{"compound": "CaMnNH", "space_group": "R3̄m, rhombohedral", "method": "r2SCAN+rVV10", "theoretical least direct gap [eV]": 1.57}
{"compound": "half-Heusler TiRhSb", "method": "HSE", "theoretical least direct gap [eV]": 2.38}
{"compound": "CsRb₂(BF₄)F₂", "space_group": "P4̄m2, tetragonal", "method": "HSE", "theoretical least direct gap [eV]": 5.93}
{"compound": "Li₆Cd₃As₄", "space_group": "P4̄2m, tetragonal", "method": "r²SCAN", "theoretical least direct gap [eV]": 0.81}
{"compound": "CaZrO3", "space_group": "R3c", "method": "HSE", "theoretical least direct gap [eV]": 6.20, "density [g/cm³]": 4.52, "energy above competing phases [meV/atom]": 9, "lab value": "CaZrO3 (perovskite type, Pnma): density 4.621 g/cm³ (X-ray cell volume)"}
{"compound": "CuBC₄N₄ (copper(I) tetracyanoborate)", "space_group": "P4̄3m, cubic", "method": "r2SCAN+rVV10", "theoretical least direct gap [eV]": 3.61}
{"compound": "Ba₂BeAs₂", "space_group": "Pnnm, orthorhombic", "method": "HSE", "theoretical least direct gap [eV]": 1.36}
{"compound": "Cs₂TeAt₄I₂", "space_group": "I4/mmm, tetragonal", "method": "HSE", "theoretical least direct gap [eV]": 1.60}
{"compound": "orthorhombic InS", "space_group": "Pnnm", "method": "r2SCAN+rVV10", "theoretical least direct gap [eV]": 2.01, "lab value": "smallest direct gap 2.58 eV (orthorhombic, single crystal, 10 K, optical absorption)"}
{"compound": "MnSeO₃ (manganese selenite)", "space_group": "Cc, monoclinic", "method": "r2SCAN+U", "theoretical least direct gap [eV]": 3.51}
{"compound": "Rb₂SnO₃ (rubidium stannate)", "space_group": "Cmcm, orthorhombic", "method": "r2SCANh", "theoretical least direct gap [eV]": 3.85, "density [g/cm³]": 4.92, "energy above competing phases [meV/atom]": -41}
{"compound": "Li₄CuAlS₄", "space_group": "I4̄2m, tetragonal", "method": "GGA-PBE", "theoretical least direct gap [eV]": 2.35}